Calculated properties

Formula & Symmetry & Case & Theory & Remark & Result & experiment \\
\hline
cubic sodium selenoantimonate & I$\bar{4}$3m & (100) surface & r²SCAN & - & γ$_{surf}$ 0.2 J/m2 & - \\
KFe$_2$S$_3$ & Cmcm & - & r²SCAN & - & shear elastic modulus 11 GPa; elastic modulus (E) 29 GPa & - \\
CdI2-type palladium ditelluride & - & - & r²SCAN & - & RMS Fermi velocity v$_F$,rms 7.82 10⁵ m/s; ω$_p$,a 5.76 eV; Drude plasma frequency for E ∥ b 5.76 eV; ħω_p,c 5.26 eV; mean in-plane plasma energy ħω_p from r²SCAN 5.76 eV & - \\
InNbO4 & P2/c & - & Meep, on r2SCAN with the gap of HSE06 & - & flat-lens zone efficiency at λ = 633 nm 36 % & - \\
TaGa & Cmcm & - & r²SCAN & - & enthalpy of formation -0.3 eV per atom & - \\
Au$_4$Se$_5$S & Pmmn & - & r²SCAN & - & enthalpy of formation 0.1 eV per atom & - \\
Sc$_3$Ga$_5$O$_{12}$ & Pm & temperature: 300 & Boltzmann equation in r2SCAN & - & average κ$_L$ (r2SCAN, 300 K) 12.46 W/mK; lowest directional κ$_L$ at 300 K (r2SCAN, phonon BTE) 7.93 W/mK; κ$_L$ anisotropy (max/min) at 300 K from the r²SCAN phonon BTE 2.39; r2SCAN BTE mode-averaged phonon linewidth normalized by frequency at 300 K 1.34 %; r2SCAN BTE coherent share of κ$_{lat}$ at 300 K 3.80 % & - \\
CuSbTe & Pmn2$_1$ & - & the Boltzmann equation for a metal (on r2SCAN's electron-phonon coupling, with PBEsol's spin-orbit correction) & - & conduction-electron mean free path at 300 K calculated with r2SCAN plus any correction for spin-orbit interaction 6.0 nm; ρ$_{ph}$(300 K) from r2SCAN with any SOC correction 37.63 micro-ohm cm; ρ(300 K) for 8 nm × 8 nm wire (r2SCAN, SOC-corrected where applicable) 49.5 micro-ohm cm; Drude relaxation time at 300 K (r2SCAN, with any spin-orbit correction) 8.4 fs; maximum-to-minimum directional resistivity ratio 1.43; intrinsic (phonon-limited) resistivity along the easy transport direction at 300 K 33.80 micro-ohm cm & - \\
Ga$_5$GeAs$_3$Te & P1 & - & r2SCAN+rVV10 & - & r2SCAN phonon thermal conductivity in the a direction at 300 K from Boltzmann transport theory 16.24 W/mK; phonon thermal conductivity along b at 300 K from r²SCAN Boltzmann transport calculations 16.05 W/mK; c-axis lattice thermal conductivity at 300 K from the Boltzmann transport equation with r2SCAN 16.09 W/mK; Λ at κ$_{cum}$/κ$_L$ = 0.5 (r2SCAN phonon BTE, 300 K) 179.8 nm; r2SCAN-BTE orientationally averaged lattice thermal conductivity at 300 K in the isotopically pure limit 16.49 W/mK; four-phonon scattering rate of heat-carrying phonons normalized to their total rate at 300 K (Boltzmann equation, r2SCAN functional) 8.1 % & - \\
Sn$_4$SbSe$_7$ & P$\bar{3}$m1 & - & r2SCAN+rVV10, with independent particles & - & extinction coefficient k of the film at 248 nm 2.27; 248 nm refractive index (RI) of the film 1.58 & - \\
BaSiTeO6 & P312 & - & HSE & - & enthalpy of formation -2.2 eV per atom & - \\
rock-salt scandium antimonide & Fm$\bar{3}$m & - & the bands' velocities (r2SCAN, with PBEsol's spin-orbit correction) & - & ħω_p (r2SCAN, incl. any SOC correction) 2.58 eV & - \\
SrMn$_4$O$_8$ & C2/m & - & Boltzmann equation in r2SCAN & without scattering by spins & κ$_L$ anisotropy (max/min) at 300 K from the r²SCAN phonon BTE 3.09; r2SCAN phonon thermal conductivity κ$_{ph}$ in the direction of poorest heat conduction at 300 K 4.89 W/mK; average κ$_L$ at 300 K (BTE, r2SCAN) 9.43 W/mK & - \\
Na$_2$Ni$_7$O$_{14}$ & P$\bar{1}$ & - & r2SCANh & - & computed band-gap energy 1.4 eV & - \\
PtTe & R$\bar{3}$m & - & phonons alone in r2SCAN, at 300 K & - & r2SCAN electron mean free path at 300 K 9.7 nm & - \\
Cu$_2$ZnSiTe$_2$S$_2$ & C2 & - & strained cells' levels (r2SCAN, without spin-orbit coupling) & - & deformation potential Ξ of the conduction band 5.8 eV & - \\
Ti2N & P4/nmm & - & r²SCAN & - & enthalpy of formation -1.4 eV per atom & Ti2N (P42/mnm): formation enthalpy -397.4 kJ/mol, or -1.373 eV/atom (handbook value quoted as experimental) \\
Pd6Ag3Sn & C2/m & - & r²SCAN & - & shear elastic modulus 40 GPa; elastic modulus (E) 111 GPa & - \\
Sr$_2$AuTaO$_6$ & P2$_1$/m & start: r²SCAN, carriers: holes & G0W0@r2SCAN, with spin-orbit coupling where it matters, averaged at 300 K, over all directions & - & direction-averaged hole mass from G0W0 5.51 mₑ & - \\
ScIn$_3$S$_6$ & I4$_1$/amd & temperature: 300 & r2SCAN+rVV10 & - & c-axis lattice thermal conductivity at 300 K from the Boltzmann transport equation with r2SCAN 2.52 W/mK & - \\
LuSc(BO$_3$)$_2$ & R$\bar{3}$ & - & r²SCAN & - & enthalpy of formation -3.3 eV per atom & - \\
gadolinium tungstate & Pbcn & - & r2SCAN+U & the magnetic order is undecided & magnetic moment per atom 0.0 μB per atom & - \\
Ca$_3$Zn & Cmcm & - & r²SCAN & - & enthalpy of formation -0.1 eV per atom & - \\
Sc5In2Bi2 & Cmce & - & r2SCAN+rVV10, for the best-conducting or the mean polarisation & above a zero of ε1 at 0.20 eV that is too damped to count & lowest plasmon energy for the most conductive or the average polarisation 13.98 eV & - \\
Ba$_3$Al$_3$P$_5$ & R$\bar{3}$c & - & r2SCAN+rVV10 & - & average volume per atom 27 Å3/atom & volume 26.99 Å³/atom (200 K, diffraction) \\
HfTi$_2$P & Cmcm & - & r²SCAN & - & average volume per atom 17 Å3/atom & - \\
Ti$_3$CoN & Cmcm & - & r²SCAN & - & second-highest principal plasma energy divided by the highest 0.59; solar absorption efficiency of a flat surface 44 %; light transmittance τ$_v$ of a layer of thickness 200 nm under daylight illumination 0.00 %; plasmonic quality factor −ε$_1$/ε$_2$ at 555 nm 0.00; reflectivity at 555 nm 51 %; polarization contrast in reflectance at 555 nm 4 points & - \\
CdAl$_4$Sb$_4$S & Cm & - & HSE & - & enthalpy of formation -0.4 eV per atom & - \\
CuAlTeSe & Cc & - & derived from AMSET without the carriers' screening of phonons (r2SCAN's bands fitted to HSE06's, with spin-orbit coupling), and from the phonons' Boltzmann equation (r2SCAN) & - & p-type zT_max at 600 K with κ$_{lat}$ extrapolated from 300 K 0.241 & - \\
TlTaSe$_3$ & Pnma & - & Boltzmann equation in r2SCAN+rVV10 & - & r2SCAN BTE coherent share of κ$_{lat}$ at 300 K 22.49 %; κ$_L$ anisotropy (max/min) at 300 K from the r²SCAN phonon BTE 6.07; lowest directional κ$_L$ at 300 K (r2SCAN, phonon BTE) 0.29 W/mK; r2SCAN BTE mode-averaged phonon linewidth normalized by frequency at 300 K 6.53 %; average κ$_L$ at 300 K (BTE, r2SCAN) 0.79 W/mK & - \\
Hf2AgN & Cmcm & - & HSE & - & phonon MFP at 50% of cumulative κ$_L$ at 300 K from the HSE06 Boltzmann transport equation 25.4 nm; HSE06-BTE ratio of four-phonon to total scattering for heat-conducting modes at T = 300 K 10.4 % & - \\
Nd2Hf2O7 & Fd-3m & - & Boltzmann equation in the hybrid HSE06 & - & mode-averaged phonon linewidth normalized by frequency at 300 K with the HSE06 hybrid functional 10.5 % & - \\